DFT results

Crystal & Space group & Case & Theory & Remark & Result & measured \\
\hline
barium ruthenium oxide (BaRu$_2$O$_6$) & P-31m, no. 162 & - & SevenNet-l3i5 (machine-learned potential) & - & Voigt–Reuss–Hill shear modulus 29.73 GPa; Hill Young's modulus E$_H$ 79.66 GPa; second-order elastic constant C$_{11}$ 176.6 GPa; second-order elastic constant C$_{12}$ 102.0 GPa; second-order elastic constant C$_{13}$ 52.29 GPa; second-order elastic constant C$_{33}$ 77.44 GPa & - \\
magnesium hexafluorogermanate (MgGeF$_6$) & Fm-3m, no. 225 & - & r²SCAN & - & effective mass of electrons 0.60 m₀ & - \\
K2PbHfTe4 & #10 & under 2 GPa & PET-OMAD-S (machine-learned potential) & - & softest optical mode frequency at q = 0 (negative if unstable) 33.63 cm^-1 & - \\
calcium nickel germanide (CaNiGe) & P4/nmm, no. 129 & - & HSE06 & - & DOS within ~0.2 eV of E$_F$ 0.527 states/eV per atom & - \\
Bi$_2$In$_3$P$_2$Tl & C2, no. 5 & - & MACE-MPA-0 (machine-learned potential) & - & mean atomic volume 32.8 Å3/atom & - \\
BeHg4Se5 & I-4 & +2% biaxial strain in the (001) plane, other dimensions held & LDA & - & theoretical electronic band gap 0.00 eV & - \\
PdAu intermetallic & R-3m, no. 166 & - & r²SCAN & - & mean atomic volume 16.2 Å3/atom & - \\
ordered Hg$_{0.25}$Cd$_{0.75}$Se & P-43m, no. 215 & in the HgZn$_3$Se$_4$ lattice & PET-OMat-S (machine-learned potential) & - & softest optical mode frequency at q = 0 (negative if unstable) -35.06 cm^-1 & - \\
Mg$_3$Sc$_3$Cu$_2$ intermetallic & P-62m, no. 189 & - & r²SCAN & - & E$_f$ -0.12 eV per atom & - \\
hexagonal tungsten carbide & - & under biaxial strain of +1.5% in the (11-20) plane & PET-MAD-S 1.6 (machine-learned potential) & without LO-TO splitting & highest-frequency Γ mode without LO–TO splitting 569 cm^-1 & - \\
W$_8$Hg intermetallic & I4/mmm, no. 139 & +2.4% [001] uniaxial strain & CHGNet 0.3.0 (machine-learned potential) & - & total energy per atom referenced to zero strain 3.084 meV/atom; uniaxial tensile stress (negative in compression) 2.377 GPa & - \\
AlBaNbO$_6$Sr & F-43m, no. 216 & - & r²SCAN & - & crystal density 5.972 g/cm³; mean distance to the closest neighbouring atom 2.118 Å; cell length a 7.885 Å; average nearest-neighbor distance around Sr (CN = 12) 2.788 Å; average nearest-neighbor distance around Ba (CN = 12) 2.788 Å & - \\
Mg2CdHgSe4 & Pm & - & r²SCAN & - & softest optical mode frequency at q = 0 (negative if unstable) 19.81 cm^-1 & - \\
NNbO$_2$Sr & I4cm, no. 108 & +0.5% [110] uniaxial strain & HSE06 & - & theoretical electronic band gap 2.74 eV & unstrained NNbO2Sr (perovskite): optical gap 1.8 eV \\
Br$_3$Cl$_2$Cs$_2$ISn$_2$ & Amm2, no. 38 & - & DD-r²SCANH & - & theoretical electronic band gap 1.74 eV & - \\
Sr2AgAu3Al6 & P-6m2 & - & GGA-PBEsol & - & theoretical electronic band gap 0.00 eV & - \\
At$_3$Ga$_2$ & I4$_1$/amd, no. 141 & - & r²SCAN & doubtful & E$_f$ -0.34 eV per atom & - \\
sodium silver platinum fluoride (NaAgPtF$_6$) & P312, no. 149 & - & r²SCAN-L & doubtful & effective mass of electrons 3.76 m₀ & - \\
gallium aluminum arsenide (Ga$_2$AlAs$_3$) & I-4m2, no. 119 & in the Ga$_2$AlP$_3$ lattice & r²SCAN & - & mean distance to the closest neighbouring atom 2.362 Å; mean bond length between the As site and its 4 nearest neighbours 2.363 Å & - \\
barium oxide (Ba$_4$O$_3$) & P-43m, no. 215 & under biaxial strain of +2.4% in the (111) plane & HSE06 & without LO-TO splitting & highest-frequency Γ mode without LO–TO splitting 320 cm^-1 & - \\
scandium cadmium oxide (Sc$_2$CdO$_4$) & R3m, no. 160 & - & GGA-PBEsol & - & mean atomic volume 13.1 Å3/atom & - \\
ilmenite-type sodium manganese trichloride & - & under biaxial strain of +3% in the (11-20) plane & r²SCAN & - & mean atomic volume 24.0 Å3/atom & unstrained NaMnCl3 (R-3): volume 23.36 Å³/atom (diffraction) \\
zirconium disulfide (ZrS$_2$) & R-3m, no. 166 & - & LDA (VWN) & - & theoretical electronic band gap 0.67 eV & ZrS2 (phase not stated): band gap 1.68 eV (single crystal, 298 K, indirect, E perpendicular to c, optical transmission) \\
Ti$_3$Ir intermetallic & Fm-3m, no. 225 & - & GGA-PBEsol & - & theoretical electronic band gap 0.00 eV & Ti3Ir (A15, Pm-3n): band gap 0 eV (a metal, no gap) \\